Calculated properties

potassium iridium sulfide KIrS$_{2}$ [P-3m1, trigonal] by DFT-LDA -> cell volume per atom 19.3 Å3/atom
Cd-Sc-Pd-Ni compound CdScPdNi [P4/nmm, tetragonal] by GGA-PBEsol -> cell volume per atom 15.9 Å3/atom
Lu-Nb-Al compound LuNb$_{2}$Al$_{4}$ [I4/mmm, tetragonal], biaxially strained by +1% in the (001) plane by GGA-PBEsol -> cell volume per atom 18.1 Å3/atom
Mn-Fe-Co-Ni compound Mn$_{3}$FeCo$_{2}$Ni$_{6}$ [Pmm2, orthorhombic], biaxially strained by +2% in the (001) plane by PET-OMat-S (machine-learned potential) -> cell volume per atom 11.7 Å3/atom
cadmium zirconium oxide Cd$_{6}$ZrO$_{8}$ [Fm-3m, cubic], at a pressure of 2 GPa by HSE06 hybrid DFT -> cell volume per atom 13.7 Å3/atom
C$_{4}$H$_{8}$N$_{10}$S$_{8}$ [P-1, triclinic] by HSE06+D3(BJ) -> cell volume per atom 13.5 Å3/atom
Ir-Co compound Ir$_{2}$Co$_{5}$ [R-3m, rhombohedral] by PET-OMat-S (machine-learned potential) -> cell volume per atom 12.3 Å3/atom
sodium scandium silver chloride NaScAg$_{2}$Cl$_{6}$ [R3, rhombohedral], at a pressure of 6 GPa by HSE06 hybrid DFT -> cell volume per atom 21.3 Å3/atom
calcium lanthanum yttrium telluride CaLaY$_{2}$Te$_{4}$ [Imma, orthorhombic], ordered Imma structure with 46% unlike-atom pairs by TM -> cell volume per atom 30.3 Å3/atom
C2F3N [P21/c], at 1.5 GPa by DFT-LDA -> cell volume per atom 11.3 Å3/atom
BiSb$_{5}$Te$_{9}$ [P3m1, trigonal] by r2SCAN+D3(BJ) -> cell volume per atom 33.1 Å3/atom
nickel vanadium oxide NiVO$_{4}$ [P2/c, monoclinic], uniaxially strained by -2.25% along [010] by SevenNet-0 (machine-learned potential) -> cell volume per atom 10.3 Å3/atom
K3NbO2SeS [Cmc21] by HSE06 hybrid DFT -> cell volume per atom 29.1 Å3/atom
ordered Ga$_{0.8}$Al$_{0.2}$As [I-4, tetragonal], biaxially strained by +1% in the (001) plane by DFT-LDA -> cell volume per atom 22.4 Å3/atom
monoclinic NaSbS$_{2}$ [C2/c, monoclinic], starting from the C2/c structure by GGA-PBEsol -> cell volume per atom 23.0 Å3/atom [experimental value: NaSbS2 (P-1): volume = 23.95 Å³/atom (diffraction)]
ordered Rb$_{0.5}$Cs$_{2.5}$As [P3m1, trigonal] by BEEF-vdW -> cell volume per atom 52.9 Å3/atom
hafnium chromium nitride HfCrN [P4/nmm, tetragonal] by PET-OMAD-S (machine-learned potential) -> cell volume per atom 11.6 Å3/atom
ordered Cd$_{0.2}$Mg$_{0.8}$Se$_{0.4}$Te$_{0.6}$ [C2/m, monoclinic], at a pressure of 1.5 GPa by r2SCAN meta-GGA -> cell volume per atom 24.0 Å3/atom
Ga3Te2Se2 [C2/m] by PET-OMat-S (machine-learned potential) -> cell volume per atom 24.9 Å3/atom
PbH$_{3}$BrClF [Pnma, orthorhombic] by r2SCAN+D3(BJ) -> cell volume per atom 21.0 Å3/atom
V5Ir [Cmmm], at 4 GPa by PET-OMat-S (machine-learned potential) -> cell volume per atom 13.2 Å3/atom
Ag-In-Ga compound Ag$_{2}$InGa$_{4}$ [C2/m, monoclinic] by PET-MAD-S 1.6 (machine-learned potential) -> cell volume per atom 19.3 Å3/atom
Sr-Cd-Zn-Ag compound SrCd$_{6}$ZnAg$_{3}$ [Amm2, orthorhombic], at a pressure of 4 GPa by r2SCAN+D3(BJ)-ATM -> cell volume per atom 20.5 Å3/atom
V5Se2S2 [C2/m], +3.6% biaxial strain in the (001) plane by HSE12s -> cell volume per atom 15.1 Å3/atom